rhombohedral NaLiNb2O6 (R3) (-1.2% biaxial strain in the (0001) plane) was studied in DFT-PBEsol, where its lattice constant a equals 5.271 Å, its lattice constant c equals 13.91 Å, its density equals 4.641 g/cm³, its mean distance to the nearest neighbour equals 1.949 Å, its shortest distance from Nb to its first shell of neighbours equals 1.879 Å and its longest distance from Nb to its first shell of neighbours equals 2.107 Å.
trigonal LiCuClBr (P3m1) was studied in DFT-PBEsol, where its lattice constant a equals 3.876 Å, its lattice constant c equals 6.417 Å, its density equals 3.696 g/cm³ and its mean distance to the nearest neighbour equals 2.359 Å.
A two-dimensional crystal of BiSbSe2Te was studied in DFT-PBEsol, where its lattice constant a equals 4.136 Å, its mean distance to the nearest neighbour equals 2.887 Å and its height between the outermost atoms equals 7.190 Å.
orthorhombic GeSi2O6 (C222) (+1.2% biaxial strain in the (001) plane) was studied in DFT-PBEsol, where its lattice constant a equals 5.205 Å, its lattice constant b equals 9.153 Å, its lattice constant c equals 5.581 Å, its density equals 2.808 g/cm³, its mean distance to the nearest neighbour equals 1.633 Å and its shortest distance from Si to its first shell of neighbours equals 1.618 Å.
TaMo3S5Se3 (Pm) (+0.75% uniaxial strain along [001]) was studied in PBE+D3(BJ), where its lattice constant a equals 5.603 Å, its lattice constant b equals 3.235 Å, its lattice constant c equals 12.34 Å, its density equals 6.430 g/cm³, its mean distance to the nearest neighbour equals 2.442 Å and its shortest distance from S to its first shell of neighbours equals 2.406 Å.
Within DFT (r2SCAN), trigonal WMo2 (P-3m1) (-1% biaxial strain in the (0001) plane) is found to have a lattice constant a of 4.427 Å, a lattice constant c of 2.763 Å, a density of 13.31 g/cm³, a mean distance to the nearest neighbour of 2.715 Å, a shortest distance from W to its first shell of neighbours of 2.718 Å and a longest distance from W to its first shell of neighbours of 2.763 Å.
Within DFT-PBE, rhombohedral Mn2NiAuSb2 (R3m) (-1% biaxial strain in the (0001) plane) is found to have a lattice constant a of 4.310 Å, a lattice constant c of 21.86 Å, a density of 8.626 g/cm³, a mean distance to the nearest neighbour of 2.586 Å, a shortest distance from Au to its first shell of neighbours of 2.704 Å and a longest distance from Au to its first shell of neighbours of 2.859 Å.
Within PBE+D3(BJ), monoclinic ZrCl4 (P2/c) (+1.2% biaxial strain in the (010) plane) is found to have a lattice constant a of 6.401 Å, a lattice constant b of 7.345 Å, a lattice constant c of 6.283 Å, a density of 2.766 g/cm³, a mean distance to the nearest neighbour of 2.398 Å and a shortest distance from Zr to its first shell of neighbours of 2.326 Å. When ZrCl4 (P2/c) is measured, a = 6.361, b = 7.407, c = 6.256 Å (X-ray diffraction, on the paper's own axes). When unstrained ZrCl4 (monoclinic, P2/c) is measured, the density is 2.803 g/cm³ (288 K).
Within DFT (r2SCAN), trigonal Hf2WMo3N6 (P3m1) (-0.75% biaxial strain in the (0001) plane) is found to have a lattice constant a of 2.891 Å, a lattice constant c of 17.35 Å, a density of 12.07 g/cm³, a mean distance to the nearest neighbour of 2.194 Å, a shortest distance from W to its first shell of neighbours of 2.186 Å and a longest distance from W to its first shell of neighbours of 2.190 Å.
Within DFT-PBE, IrCoSi2 (P21) (-2.4% uniaxial strain along [001]) is found to have a lattice constant a of 4.649 Å, a lattice constant b of 4.669 Å, a lattice constant c of 4.514 Å, a density of 10.42 g/cm³, a mean distance to the nearest neighbour of 2.364 Å and a shortest distance from Si to its first shell of neighbours of 2.319 Å.
Within DFT-PBE, MgRuP2 (R3m) is found to have a lattice constant a of 3.823 Å, a lattice constant c of 19.73 Å, a density of 3.736 g/cm³ and a mean distance to the nearest neighbour of 2.318 Å.
HgZnTe2 (R3m) was studied in DFT (r2SCAN), where its lattice constant a equals 4.481 Å, its lattice constant c equals 44.13 Å, its density equals 6.765 g/cm³, its mean distance to the nearest neighbour equals 2.716 Å, its shortest distance from Hg to its first shell of neighbours equals 2.807 Å and its longest distance from Hg to its first shell of neighbours equals 2.824 Å.
Within DFT (LDA), cubic Zn4WO7 (F-43m) (-2% biaxial strain in the (111) plane) is found to have a lattice constant a of 8.352 Å, a density of 6.362 g/cm³, a mean distance to the nearest neighbour of 1.881 Å, a shortest distance from O to its first shell of neighbours of 1.853 Å, a longest distance from O to its first shell of neighbours of 1.918 Å and a strain normal to the (111) plane of 2.168 %.
Within rev-vdW-DF2, monoclinic WGeSiO6 (P2) (at 3 GPa) is found to have a lattice constant a of 5.310 Å, a lattice constant b of 4.586 Å, a lattice constant c of 5.796 Å, a density of 4.622 g/cm³, a mean distance to the nearest neighbour of 1.687 Å and a shortest distance from W to its first shell of neighbours of 1.751 Å.
Within DFT-PBEsol, LiHP2O6 (R32) is found to have a lattice constant a of 4.447 Å, a lattice constant c of 11.83 Å, a density of 4.080 g/cm³ and a mean distance to the nearest neighbour of 1.643 Å.
monoclinic TiVO4 (P2_1/c) (+0.5% biaxial strain in the (001) plane) was studied in DFT (LDA), where its lattice constant a equals 5.380 Å, its lattice constant b equals 4.550 Å, its lattice constant c equals 5.336 Å, its density equals 4.590 g/cm³, its mean distance to the nearest neighbour equals 1.891 Å and its shortest distance from O to its first shell of neighbours equals 1.881 Å.
Within DFT-PBEsol, orthorhombic Ti2HfCN2 (Imm2) (-0.5% uniaxial strain along [100]) is found to have a lattice constant a of 3.064 Å, a lattice constant b of 4.338 Å, a lattice constant c of 9.260 Å, a density of 8.479 g/cm³, a mean distance to the nearest neighbour of 2.132 Å and a shortest distance from Hf to its first shell of neighbours of 2.169 Å.
Within DFT-PBE, antiperovskite Mn3GaC (no spin) is found to have a lattice constant a of 3.781 Å, a density of 7.574 g/cm³ and a mean distance to the nearest neighbour of 2.047 Å. Measurements on Mn3GaC (cubic antiperovskite, Pm-3m) find a = 3.884 Å.
TaNbO4 (Pmmm) (-2.4% uniaxial strain along [010]) was studied in DFT (r2SCAN), where its lattice constant a equals 2.930 Å, its lattice constant b equals 6.835 Å, its lattice constant c equals 6.985 Å, its density equals 8.019 g/cm³, its mean distance to the nearest neighbour equals 1.996 Å and its shortest distance from Ta to its first shell of neighbours equals 1.979 Å.
rutile-type WO2 was studied in DFT-PBE, where its lattice constant a equals 4.995 Å, its lattice constant c equals 2.702 Å, its density equals 10.63 g/cm³ and its mean distance to the nearest neighbour equals 1.981 Å. Measurements on WO2 (P21/c) find a density of 10.8 g/cm³.
trigonal Ge2SiC (P3m1) (+3% biaxial strain in the (0001) plane) was studied in DFT-PBE, where its lattice constant a equals 3.696 Å, its lattice constant c equals 6.020 Å, its density equals 4.323 g/cm³, its mean distance to the nearest neighbour equals 2.153 Å, its shortest distance from Si to its first shell of neighbours equals 2.338 Å and its longest distance from Si to its first shell of neighbours equals 2.434 Å.
orthorhombic Ti3Cu2Al (Pmmn) (+1.6% uniaxial strain along [010]) was studied in DFT (r2SCAN), where its lattice constant a equals 2.896 Å, its lattice constant b equals 8.774 Å, its lattice constant c equals 7.074 Å, its density equals 5.500 g/cm³, its mean distance to the nearest neighbour equals 2.605 Å and its shortest distance from Ti to its first shell of neighbours equals 2.698 Å.
Within DFT-PBEsol, Hf2NbTiO8 (P-42m) (-1.5% biaxial strain in the (001) plane) is found to have a lattice constant a of 4.958 Å.
orthorhombic Pd3Nb2Se8 (Pbam) was studied in DFT (r2SCAN), where its lattice constant a equals 11.00 Å, its lattice constant b equals 15.38 Å, its lattice constant c equals 3.593 Å, its density equals 6.210 g/cm³, its mean distance to the nearest neighbour equals 2.479 Å and its shortest distance from Se to its first shell of neighbours equals 2.444 Å.